DFT results

Q: What does DFT-HSE06 give for a (1 1 1)-oriented surface of cuprite cuprous oxide (film thickness 5.0 Å)?
A: The calculated min. direct gap is 2.037 eV.
As measured, bulk Cu2O (Pn-3m) has a band gap of 2.1 eV (298 K).

Task: estimate the DFT (LDA) result for an ultrathin sheet of hexagonal boron nitride (space group P-6m2) (1-layer).
Answer: calculated min. direct gap 4.607 eV
When BN (hexagonal (layered), P63/mmc) is measured, the smallest direct gap is 6.42 eV (film, 300 K, photocurrent excitation spectroscopy).

Q: What does DFT-r2SCAN give for a (1 0 0)-oriented surface of tetragonal lanthanum tantalate (space group I-4m2) (film thickness 4.0 Å)?
A: The calculated min. direct gap is 5.018 eV.

Task: estimate the WC result for a (0 1 0)-oriented surface of monoclinic Ge₂STe (space group Cm) (film thickness 8.1 Å).
Answer: calculated min. direct gap 1.083 eV

Task: estimate the HSE06@PBE result for hexagonal gallium(II) sulfide (space group P6₃mc).
Answer: calculated min. direct gap 2.509 eV
In experiments on GaS (P63/mmc), the smallest direct gap is 2.8 eV (298 K, approximate one-photon absorption edge).

Task: estimate the HSE06@PBE result for HfSn2S6 (space group C2/m).
Answer: calculated min. direct gap 1.789 eV

Task: estimate the PW91 result for the (010) surface of SnGeO4 (space group P21/c) (9.3 Å film).
Answer: calculated min. direct gap 1.788 eV

Q: What does WC give for the (110) surface of TiRuTe (space group F-43m) (4.3 Å film) (remark: doubtful: the gap is so narrow that the bands may be crossed or inverted)?
A: The calculated min. direct gap is 0.273 eV.